First-principles data

When cubic ordered AlSb₀.₂₅As₀.₇₅ [P-43m] is calculated with DFT-r2SCAN, the volume is 24 Å³ per atom.
We ran DFT-r2SCAN on fcc Ac and found that its volume is 46 Å³ per atom.
When tetragonal ordered Si₀.₅Sn₀.₂₅Ge₀.₂₅ [P-4m2] is calculated with rev-vdW-DF2, the volume is 25 Å³ per atom.
When CuAu-type PtNi is calculated with PET-OMat-S (machine-learned potential), the volume is 13 Å³ per atom.
When monoclinic Bi₄CdZnO₁₂ [Pm] is calculated with DFT-r2SCAN, the volume is 14 Å³ per atom.
In experiments on PbSb2O6 (P-31m), the volume is 14.49 Å³/atom (diffraction). We ran SevenNet-0 (machine-learned potential) on rosiaite-type PbSb₂O₆ and found that its volume is 15 Å³ per atom.
We ran PBE+D3(BJ) on Zr2Sn3Se10 [C2/m] and found that its volume is 25 Å³ per atom.
When NbSiAs (P4/nmm) is measured, the volume is 16.04 Å³/atom (diffraction). We ran DFT-PBEsol on tetragonal NbSiAs [P4/nmm] and found that its volume is 16 Å³ per atom.
Experiment gives Ag (Fm-3m) a volume of 17.06 Å³/atom (diffraction). When Ag [C2/m] is calculated with EAM (force field), the volume is 17 Å³ per atom.
When Zn6SeS2Te3 [P31m] is calculated with DFT-PBE, the volume is 25 Å³ per atom.
When orthorhombic CuNiCo₃ [Imm2] is calculated with EAM (force field), the volume is 11 Å³ per atom.
In experiments on Bi2O2Se (I4/mmm), the volume is 18.49 Å³/atom (diffraction). When Bi2O2Se [I4/mmm] is calculated with DFT-PBE, the volume is 19 Å³ per atom.
We ran DFT-PBEsol on Rb4IrCuC4 [P-3m1] and found that its volume is 25 Å³ per atom.
When monoclinic Zn₂Ga₂InAlO₈ [Pm] is calculated with DFT (LDA), the volume is 11 Å³ per atom.
We ran PET-OMat-S (machine-learned potential) on cubic NiHfSi [F-43m] and found that its volume is 16 Å³ per atom.
When rhombohedral AgHF₂ [R-3m] is calculated with SevenNet-l3i5 (machine-learned potential), the volume is 15 Å³ per atom.
When PtNiGe2 [Pmn21] is calculated with DFT-PBEsol, the volume is 15 Å³ per atom.
We ran DFT-PBEsol on trigonal Al₂NAs [P3m1] and found that its volume is 16 Å³ per atom.
We ran DFT-PBEsol on InGa2N3 [Cmc21] and found that its volume is 13 Å³ per atom.
In the lab, Ga2O3 (C2/m) shows a volume of 10.44 Å³/atom (273 K, diffraction). We ran DFT-PBEsol on α-Ga2O3 [R-3c] and found that its volume is 10 Å³ per atom.
We ran DFT-PBE on monoclinic BiIn₂Ag₃O₆ [C2/m] and found that its volume is 16 Å³ per atom.
When orthorhombic PtCoW₂P₂ [Pmn2₁] is calculated with MACE-MPA-0 (machine-learned potential), the volume is 13 Å³ per atom.
Experiment gives Al2O3 (R-3c) a volume of 8.50 Å³/atom (diffraction). We ran DFT-PBEsol on rhombohedral Al₂O₃ [R-3] and found that its volume is 9 Å³ per atom.
We ran SevenNet-0 (machine-learned potential) on Hf6SnSiO16 [C2/m] and found that its volume is 12 Å³ per atom.
When monoclinic Al₃YIn₂N₆ [Cm] is calculated with DFT-PBEsol, the volume is 13 Å³ per atom.
When AlBN2 [R3m] is calculated with DFT-r2SCAN, the volume is 8 Å³ per atom.
When Re3Co [P63/mmc] is calculated with DFT (LDA), the volume is 13 Å³ per atom.
We ran PET-MAD-S 1.6 (machine-learned potential) on monoclinic SnSi₂N₄ [Pm] and found that its volume is 12 Å³ per atom.
Measurements on CuAu (P4/mmm) find a volume of 14.39 Å³/atom (diffraction). We ran EAM (force field) on tetra-auricupride (CuAu) and found that its volume is 14 Å³ per atom.
We ran EAM (force field) on PtAu [R-3m] and found that its volume is 16 Å³ per atom.
We ran vdW-DF-cx on monoclinic AlSc₂YN₄ [P2/m] and found that its volume is 12 Å³ per atom.
Experimentally, ZnSe (F-43m) has a volume of 22.55 Å³/atom (diffraction). When zinc-blende ZnSe [F-43m] is calculated with DFT (LDA), the volume is 22 Å³ per atom.